Computed values

Pb2Sb2O4BrCl (Amm2) was studied in r2SCAN, where its V/N equals 20 A^3/atom.
ScInN2 (R3m) was studied in PBEsol, where its long-wavelength index of refraction (isotropic average) equals 2.665.
SiSbH (P3m1) was studied in r²SCAN+rVV10, where its V/N equals 23 A^3/atom.
Within PET-OMat-S (machine-learned potential), L12 MnNi3 (Pm-3m) (+2% uniaxial strain along [110]) is found to have an E_strained − E_unstrained of 3.078 meV atom⁻¹ and a uniaxial normal stress (compression negative) of 4.242 GPa.
La4Ru4Si3Ge (I4mm) was studied in HSE06, where its computed bandgap equals 0.0 eV.
HgTl2PbCl4 (C2/m) was studied in r2SCAN, where its shortest Cl–neighbor distance in the first coordination shell equals 2.881 Å and its longest center-to-vertex distance in the Cl coordination polyhedron equals 3.265 Å.
Within mBEEF, beta-dimagnesium silicide (-1.5% biaxial strain in the (110) plane) is found to have a V/N of 20 A^3/atom. As measured, unstrained Mg2Si (Fm-3m) has a volume of 21.34 Å³/atom (diffraction).
YLuHgO2 (I4mm) was studied in PBEsol, where its ΔEf equals -2.6 eV/atom.
Mg2ZnCdHf2O8 (Imm2) (on the lattice of Mg2ZnCdPt2O8) was studied in SevenNet-l3i5 (machine-learned potential), where its lowest optical-branch frequency at the BZ center (negative for an imaginary mode) equals 71.58 1/cm.
CoIrSi4 (R-3m) was studied in PET-OMat-S (machine-learned potential), where its Voigt–Reuss–Hill shear modulus equals 46.31 GPa, its E_Hill equals 127.2 GPa, its c11 equals 223.8 GPa, its c12 equals 110.5 GPa, its c13 equals 158.7 GPa and its c33 equals 214.5 GPa.
Within MACE-MPA-0 (machine-learned potential), SnPb5Si4Ge2 (Cm) is found to have a K0 of 42 GPa.
theta-manganese mononitride (+0.8% biaxial strain in the (001) plane) was studied in MACE-MPA-0 (machine-learned potential), where its V/N equals 9 A^3/atom.
Within r2SCAN, Nb3AsP2 (P-6m2) is found to have a ΔEf of -1.0 eV/atom.
Within r2SCAN, bismuth tungsten oxide (Bi2WO6) (Aea2) (at 2 GPa) is found to have a V/N of 14 A^3/atom. Measurements on Bi2WO6 (Pca21) at ambient pressure find a volume of 13.53 Å³/atom (296 K, diffraction).
Within HSE06+BSE, Cs2YbCl4 (I4/mmm) (at 1.5 GPa) (remark: doubtful: the result may have an error that comes from the set-up or the analysis) is found to have an EX (lowest bright state) of 1.841 eV.
Ag3SiF7 (Cm) (+4.5% biaxial strain in the (100) plane, other dimensions held) was studied in HSE06+BSE, where its binding energy of the lowest zero-momentum exciton equals 1.812 eV and its EX (lowest bright state) equals 2.100 eV.